Computed values

PbSrTiZrO6 (space group F-43m); SevenNet-l3i5 (machine-learned potential) (remark: without LO-TO splitting); highest zone-center phonon frequency: 811 cm⁻¹
HfTa3O8 (space group Pmmm); SevenNet-l3i5 (machine-learned potential) (remark: without LO-TO splitting); highest zone-center phonon frequency: 620 cm⁻¹
Al2AsSb (space group R3m), +3% shear strain between [1-100] and [0001]; DFT-LDA (remark: without LO-TO splitting); highest zone-center phonon frequency: 361 cm⁻¹
Sr2SnO4 (distrontium stannate) (space group I4/mmm), cell parameters taken from Sr2TiO4; CHGNet 0.3.0 (machine-learned potential) (remark: without LO-TO splitting); highest zone-center phonon frequency: 824 cm⁻¹
CaAl2Si2 (space group P4mm); PET-OMat-S (machine-learned potential) (remark: without LO-TO splitting); highest zone-center phonon frequency: 383 cm⁻¹
delafossite LaCuO2 (space group R-3m); PBE+D3(BJ) (remark: without LO-TO splitting); highest zone-center phonon frequency: 636 cm⁻¹ [observed: highest zone-centre phonon = 652 cm⁻¹ (3-layer polytype, powder, Raman)]
In6Se7 (space group P21/m); SevenNet-0 (machine-learned potential) (remark: without LO-TO splitting); highest zone-center phonon frequency: 206 cm⁻¹
perovskite-type RbNbO3 (space group Amm2), -1.2% uniaxial strain along [001]; GGA-PBEsol (remark: without LO-TO splitting); highest zone-center phonon frequency: 574 cm⁻¹